Calculated properties

N12 predicts that barium metaniobate [Pbam] (remark: without LO-TO splitting) has a highest zone-center phonon frequency of 837 cm⁻¹.
PBEsol+D3(BJ) predicts that SbAsN6 [R3] (uniaxially strained by +1.5% along [11-20]) has a computed smallest direct gap of 0.879 eV.
BEEF-vdW gives intermetallic ScPt6Zn [P4/mmm] a formation energy of -0.68 eV per atom.
r²SCAN+SOC gives the beryllium zinc sulfide BeZnS2 [Pmn2_1] a volume of 16.8 Å³ per atom.
GAM predicts that Ta3NbCo4Si4 [P-43m] has a formation energy of -0.38 eV per atom.
LDA gives the yttrium indium nitride YIn4N5 [I-4m2] a computed band gap of 0.00 eV.
PET-OMat-S (machine-learned potential) gives InCdAsTe [R3m] a bulk modulus of 40 GPa.
LDA gives intermetallic Zr3Cu2AuAl3 [P-62m] a density of states within about 0.2 eV of the Fermi level of 0.386 states/eV per atom.
HSEsol gives intermetallic V2MoFe [Fm-3m] (remark: without LO-TO splitting) a highest zone-center phonon frequency of 296 cm⁻¹.
r²SCAN gives the scandium gallium oxide ScGaO3 [R32] a lowest optical phonon at the zone centre (negative if imaginary) of 174.7 cm⁻¹, a mean lattice thermal conductivity at 300 K of 7.853 W/(m K), a lattice thermal conductivity across the c axis at 300 K of 7.996 W/(m K), a lattice thermal conductivity along the c axis at 300 K of 7.565 W/(m K) and a mean lattice thermal conductivity at 300 K with a single isotope of each element of 7.875 W/(m K).
DD-RSH-CAM gives hexagonal LiO [P63/mmc] (+0.8% biaxial strain in the (0001) plane) a computed smallest direct gap of 7.024 eV. When unstrained LiO (P63/mmc) is measured, the optical gap is 3.0 eV (powder, 295 K, UV/Vis diffuse reflectance).
r²SCAN predicts that LuCoPO [P4/nmm] (+1.5% biaxial strain in the (001) plane, other dimensions held) has a mean distance to the nearest neighbour of 2.201 Å, a shortest distance from P to its first shell of neighbours of 2.204 Å and a longest distance from P to its first shell of neighbours of 2.204 Å.
r²SCAN gives Ge3Si [Pmma] (+3% biaxial strain in the (010) plane) a volume of 23.1 Å³ per atom.
PET-MAD-S 1.6+D3(BJ) (machine-learned potential) gives ordered AlAs0.2Sb0.8 [Cm] a shear modulus (Hill average) of 29.91 GPa, a Young's modulus (Hill average) of 75.94 GPa, a Poisson's ratio (Hill average) of 0.270, a Vickers hardness (empirical estimate) of 4.516 GPa, a longitudinal speed of sound in a polycrystal of 4.761 km/s and a transverse speed of sound in a polycrystal of 2.675 km/s.
r²SCAN predicts that ordered Sn0.2Si0.4Ge0.4 [Cm] (under 1 GPa) has a computed smallest direct gap of 0.700 eV.
r²SCAN gives vacancy-ordered double perovskite rubidium hexabromostannate [Fm-3m] (+2.25% biaxial strain in (001), no Poisson relaxation) an energy relative to the unstrained cell of 2.616 meV/atom and a mean in-plane stress, positive in tension of 0.555 GPa.
PET-OMat-S (machine-learned potential) gives the hafnium niobium carbide HfNbC [Fmmm] a formation energy of -0.17 eV per atom.
PET-OMAD-S (machine-learned potential) gives intermetallic BaAu2Al3 [P6/mmm] a lowest optical phonon at the zone centre (negative if imaginary) of 72.21 cm⁻¹.
r²SCAN predicts that NbP2 [C2/m] (+1% biaxial strain in the (001) plane) (remark: without LO-TO splitting) has a highest zone-center phonon frequency of 433 cm⁻¹.
LDA predicts that InScAl3Sb5 [Imm2] has a mean electron effective mass of 0.12 electron masses.
r²SCAN predicts that HfZrB2 [Amm2] has a density of states within about 0.4 eV of the Fermi level of 0.549 states/eV per atom, a highest zone-centre vibration of the computed cell of 606.0 cm⁻¹ and an energy of mixing from HfB and ZrB in the Cmcm structure of 4.261 meV/atom.
PBEsol predicts that intermetallic Co3NiFe4 [Im-3m] has a net magnetic moment of 2.08 μB per atom.
HSE06 predicts that intermetallic ScHfSn [P4/nmm] has an elastic constant C33 of 189.6 GPa, an elastic constant C44 of 40.08 GPa, a Poisson's ratio (Hill average) of 0.302, a longitudinal speed of sound in a polycrystal of 4.198 km/s, a transverse speed of sound in a polycrystal of 2.236 km/s and an elastic Debye temperature of 260.0 K.
WC gives Ba2CaSrTaNbO9 [P3m1] (remark: doubtful: it includes the strain energy of another functional's geometry) an energy of mixing from Ba3SrTaNbO9 and Ca3SrTaNbO9 in the P3m1 structure of 16.91 meV/atom.